GaNiFeMn [No. 216], external pressure of 10 GPa by DFT (PBEsol) → density of states within about 0.2 eV of the Fermi level 0.615 states/eV per atom, mean Fermi velocity 1.609 10⁵ m/s, spin polarisation near the Fermi level 79.41 %, largest spin moment on one atom 2.641 μB
Ra2ZrSnO6 [Fm-3m], +1% biaxial strain in the (001) plane by DFT (r2SCAN) → static dielectric constant 23.8
YAuNi [Imma] by hybrid DFT (HSE06) → volume 18.1 Å³ per atom
BaAuNaTeSe [No. 3] by PET-OMat-S (machine-learned potential) → bulk modulus 24 GPa
VB [I41/amd] by DFT (PBEsol) → resistivity from phonons at 300 K (in the basal plane) 12.54 μΩ cm, resistivity from phonons at 300 K (along c) 11.78 μΩ cm, electron-phonon coupling constant λ 0.205, electrons' mean free path at 300 K 11.74 nm [experiment: VB (Cmcm): resistivity 35 μΩ cm (293 K)]
Ti2Bi [I4/mmm], +3% biaxial strain in the (100) plane, other dimensions held by DFT (PBEsol) → density of states within about 0.2 eV of the Fermi level 1.287 states/eV per atom, energy relative to the unstrained cell 24.10 meV/atom, mean in-plane stress, positive in tension 5.972 GPa
AlBr₂ [No. 12], with the lattice vectors of GaBr₂ by DD-RSH-CAM → computed smallest direct gap 6.026 eV
Ga₂W [No. 63] by DFT (PBEsol) → volume 14.9 Å³ per atom
Cr2AlB [P63/mmc], -1.6% uniaxial strain along [11-20] by DFT (LDA) → volume 10.7 Å³ per atom
Sn₂CdPb₂S₅ [No. 166], ε_biax = +0.75% in the (0001) plane by PET-MAD-S 1.6 (machine-learned potential) → volume 24.8 Å³ per atom
VLiMgO₄ [No. 63], external pressure of 2.5 GPa by hybrid DFT (HSE06) → volume 10.5 Å³ per atom [experiment: VLiMgO4 (Cmcm) at ambient pressure: volume 10.80 Å³/atom (293 K, diffraction)]
LiKSe₆At₂ [No. 146] by DFT (PBEsol) → formation energy -0.25 eV per atom